First-principles data

Task: estimate the the learned potential PET-OMATPES, at its own relaxed structure and not DFT's result for ThCrH8 [Amm2].
Answer: volume V after geometry optimisation with a machine-learned force field 7.47 A^3/atom, MLIP formation energy (MLIP-relaxed structures) -0.253 eV per atom and MLIP energy above competing phases (MLIP-relaxed structures) 47 meV atom⁻¹

Q: What does DFT-r2SCAN give for ThHfPt2 [Pnma] (without spin polarization)?
A: The D_calc is 15.48 g/cm³ and the Fermi-level density of states is 0.63 per eV per atom.

Task: estimate the DFT-HSE06 result for RbClF4 [I4/mcm].
Answer: calculated Eg 5.54 eV

Task: estimate the DFT-r2SCAN result for BaPb(BO3)2 [R-3].
Answer: D_calc 5.59 g/cm³, energy above the lowest-energy combination of other phases -9 meV atom⁻¹ and energy of cohesion 5.75 eV per atom

Task: estimate the DFT-HSE06 result for Pb(OH)I [Pnma].
Answer: calculated Eg 3.68 eV

Q: What does evGW0 give for rubidium germanium chloride (RbGeCl3) [R3m]?
A: The calculated Eg is 2.92 eV.
Measurements on RbGeCl3 (P21/m) find an optical gap of 3.9 eV (powder, UV-visible absorption edge).

Q: What does DFT-r2SCAN give for CsCl-type LiPd [Pm-3m]?
A: The cell volume per atom is 13.0 A^3/atom.
Experiment gives LiPd (Pm-3m) a volume of 13.31 Å³/atom (diffraction).

Q: What does DFT-r2SCAN give for KPmF4 [P4/mmm]?
A: The D_calc is 4.47 g/cm³ and the energy above the lowest-energy combination of other phases is 32 meV atom⁻¹.